First-principles data

Cu2CdGeS4 in I-42m | PBEsol | lowest zone-centre optic mode frequency (negative when imaginary) 58.93 1/cm | average lattice thermal conductivity at 300 K 6.131 W/(m K) | in-plane (⊥ c) lattice thermal conductivity at 300 K 6.551 W/(m K) | lattice thermal conductivity κL along c at 300 K 5.293 W/(m K) | isotopically pure lattice thermal conductivity κ_pure at 300 K, averaged over x, y and z 6.260 W/(m K)
CdZrZn2 in P4/mmm, cell parameters taken from MgZrZn2 | SOGGA | lowest zone-centre optic mode frequency (negative when imaginary) 101.3 1/cm
SrAg2SiS4 in I222 | PET-MAD-S 1.6+D3(BJ) (machine-learned potential) | lowest zone-centre optic mode frequency (negative when imaginary) 51.37 1/cm
SrCu2SiS4 in I-42m, +3.6% biaxial strain parallel to (001) | SevenNet-0 (machine-learned potential) | lowest zone-centre optic mode frequency (negative when imaginary) -39.00 1/cm
SrIn5 in P6/mmm, sheared by +2.25% between the [11-20] and [0001] axes | r2SCAN | lowest zone-centre optic mode frequency (negative when imaginary) 39.31 1/cm
In4NAs3 in Amm2 | HSE06 | lowest zone-centre optic mode frequency (negative when imaginary) 39.75 1/cm
SnNb2GaSb2 in P-4m2 | PET-OMat-S (machine-learned potential) | lowest zone-centre optic mode frequency (negative when imaginary) 81.95 1/cm
Ba3SnS4 in Pmm2 | HSE06 | lowest zone-centre optic mode frequency (negative when imaginary) 19.83 1/cm
Ba2SrW2O9 in R-3m | r2SCAN | lowest zone-centre optic mode frequency (negative when imaginary) -26.79 1/cm | average ε∞ 4.452 | long-wavelength refractive index n∞ averaged over polarisation directions 2.110 | linear birefringence (e-ray index minus o-ray index) -0.127
Zn2Hg2SeTe3 in P3m1, -2.4% biaxial strain in the (10-10) plane | PET-MAD-S 1.6 (machine-learned potential) | lowest zone-centre optic mode frequency (negative when imaginary) 20.01 1/cm
FeCo2NiN in P4/mmm, cell parameters taken from FeCo2PdN | SevenNet-0 (machine-learned potential) | lowest zone-centre optic mode frequency (negative when imaginary) 66.14 1/cm
MgAl2GeO6 in R3 | PBEsol | lowest zone-centre optic mode frequency (negative when imaginary) 241.2 1/cm | average ε∞ 3.530 | long-wavelength refractive index n∞ averaged over polarisation directions 1.879 | linear birefringence (e-ray index minus o-ray index) -0.025
Pb5C4Ge in I-4m2 | PET-MAD-S 1.6 (machine-learned potential) | lowest zone-centre optic mode frequency (negative when imaginary) 30.04 1/cm
CsRbH2Br4 in I422 | vdW-DF3-opt2 | lowest zone-centre optic mode frequency (negative when imaginary) 23.27 1/cm
HfTi2Pt4P4 in I-42m | PBEsol | lowest zone-centre optic mode frequency (negative when imaginary) 83.60 1/cm
ordered GeSe0.75Te0.25 in Cmmm | SevenNet-l3i5 (machine-learned potential) | lowest zone-centre optic mode frequency (negative when imaginary) -97.36 1/cm
ordered Mg0.25Zn0.75S0.5Te0.5 in R3m | r2SCAN | lowest zone-centre optic mode frequency (negative when imaginary) 31.37 1/cm
LaInSi2 in P-3m1, -3% biaxial strain parallel to (11-20) | r2SCAN | lowest zone-centre optic mode frequency (negative when imaginary) 62.66 1/cm
NbRuMo4 in P3m1 | PET-MAD-S 1.6 (machine-learned potential) | lowest zone-centre optic mode frequency (negative when imaginary) 131.2 1/cm
Cu6SiO8 in F-43m | r2SCAN | lowest zone-centre optic mode frequency (negative when imaginary) -42.00 1/cm
Cs3Br2I in P-3m1 | PBEsol | lowest zone-centre optic mode frequency (negative when imaginary) 35.66 1/cm | average ε∞ 2.741 | long-wavelength refractive index n∞ averaged over polarisation directions 1.656 | linear birefringence (e-ray index minus o-ray index) -0.001
B2NP in P3m1 | GFN1-xTB (tight binding) | lowest zone-centre optic mode frequency (negative when imaginary) 266.9 1/cm
TiAlSb in P4/nmm | PBEsol | lowest zone-centre optic mode frequency (negative when imaginary) 75.97 1/cm | basal-plane ρe-ph at 300 K 27.07 uOhm cm | c-axis electron-phonon resistivity at 300 K 62.65 uOhm cm | dimensionless electron–phonon coupling λel-ph 0.585 | electronic MFP λe (T = 300 K) 3.737 nm
Pt4Pb in I4/m | PBEsol | lowest zone-centre optic mode frequency (negative when imaginary) 73.68 1/cm
Cu3Al in I4/mmm, cell parameters taken from Co3Al | r2SCAN | lowest zone-centre optic mode frequency (negative when imaginary) 191.3 1/cm
B2 CoFe in Pm-3m, +2.4% biaxial strain in the (110) plane | r2SCAN | lowest zone-centre optic mode frequency (negative when imaginary) 249.0 1/cm
La2Rh4ZnGe3 in P-4m2 | r2SCAN | lowest zone-centre optic mode frequency (negative when imaginary) 63.30 1/cm
Mg3Y6Cu2Ni in Cmmm, +1% biaxial strain parallel to (010) | r2SCAN | lowest zone-centre optic mode frequency (negative when imaginary) 59.10 1/cm
rhombohedral BaTiO3, +0.8% biaxial strain parallel to (0001) | r2SCAN | lowest zone-centre optic mode frequency (negative when imaginary) 161.7 1/cm | average lattice thermal conductivity at 300 K 6.870 W/(m K) | in-plane (⊥ c) lattice thermal conductivity at 300 K 7.086 W/(m K) | lattice thermal conductivity κL along c at 300 K 6.439 W/(m K) | isotopically pure lattice thermal conductivity κ_pure at 300 K, averaged over x, y and z 6.897 W/(m K); vs measured: unstrained BaTiO3 (P4mm): thermal conductivity = 0.048 W/(cm K) (polycrystal, 300 K), thermal conductivity = 5.5 W/(m K) (in the basal plane, 300 K, steady state), thermal conductivity = 4 W/(m K) (along c, 300 K, steady state)
ordered Sr0.5Ca0.5PdGa in P-3m1, cell parameters taken from SrCaAu2Ga2 | HSE06 | lowest zone-centre optic mode frequency (negative when imaginary) 56.51 1/cm
Fr2Cs3NaH6 in Cm | r2SCAN | lowest zone-centre optic mode frequency (negative when imaginary) -117.9 1/cm | average ε∞ 3.081 | long-wavelength refractive index n∞ averaged over polarisation directions 1.755
VSbO5 in P4/nmm | HSE06+D3 | lowest zone-centre optic mode frequency (negative when imaginary) -77.79 1/cm